Computed values

* Li2BiAsSnS6 (P3): LDA calculated VBM–CBM gap 0.36 eV
* Ga$_3$AlN$_2$P$_2$ (P3m1, No. 156), +2% biaxial strain in the (11-20) plane, other dimensions held: PBEsol calculated VBM–CBM gap 0.00 eV
* SnSi$_7$ (Pm, No. 6), -0.5% biaxial strain in the (001) plane: HSE06@PBE calculated VBM–CBM gap 0.71 eV
* HfSn$_3$O$_8$ (P2, No. 3), on the lattice of HfTi3O8: SCAN calculated VBM–CBM gap 3.89 eV
* VSn$_2$ (P6$_4$22, No. 181), +3.6% uniaxial strain along [0001], other dimensions held: PBEsol calculated VBM–CBM gap 0.00 eV
* thallium gallium disulfide, 2D form: PBE calculated VBM–CBM gap 1.27 eV
* CuPt-ordered GaAlAs$_2$, +3% uniaxial strain along [1-100]: GW (G₀W₀@PBE) calculated VBM–CBM gap 1.17 eV
* magnesium germanium nitride (P3m1, No. 156), -0.5% biaxial strain in the (0001) plane: HSE03 calculated VBM–CBM gap 1.06 eV [measured: MgGeN2 (Pna21): band gap = 4.28 eV (film, optical transmittance)]
* Ti$_2$PdZn (P4/mmm, No. 123), -3% biaxial strain in the (001) plane: AM05 calculated VBM–CBM gap 0.00 eV
* Pb$_2$TiHfO$_6$ (Pmm2, No. 25), -3% biaxial strain in the (001) plane: r2SCAN0 calculated VBM–CBM gap 4.45 eV
* Ti3VO6 (Pm), +2% uniaxial strain along [010]: SCAN calculated VBM–CBM gap 0.00 eV
* Li$_2$TiWO$_6$ (R3, No. 146): PBEsol calculated VBM–CBM gap 2.89 eV